DFT results

Formula & Space group & System & Theory & Atomic volume [A^3/atom] & measured \\
\hline
C24H16S2 & P21/c & at 0.5 GPa & r²SCAN+D3(BJ) & 9 & C24H16S2 (P21/c) at ambient pressure: volume 10.14 Å³/atom (293 K, diffraction) \\
W4Se6TeS & P1 & - & HSE06+D3(BJ) & 20 & - \\
HgBi2O4 & C2/m & - & DFT-HSE06 & 20 & - \\
MgCd4SSe4 & R3m & - & DFT-PBEsol & 27 & - \\
Pb3Sb2O8 & C2/m & (001)-plane biaxial strain: +3% & rev-vdW-DF2 & 17 & - \\
MgHg2S3 & Cc & - & DFT-PBEsol & 24 & - \\
Hf4Pt2In5 & P2/m & (001)-plane biaxial strain: -0.75% & DFT-r2SCAN & 21 & - \\
VHfS4 & I-4 & - & DFT-PBEsol & 24 & - \\
MgCoNi3O8 & R-3m & (11-20)-plane biaxial strain: -3% & DFT-HSE06 & 10 & - \\
PbZnTe2 & P3m1 & - & DFT (LDA) & 35 & - \\
PbZn4S3Se2 & C2/m & - & DFT-PBEsol & 19 & - \\
Tl2CuCl2Br2 & I4/mmm & (110)-plane biaxial strain: +2% & DFT-r2SCAN & 28 & - \\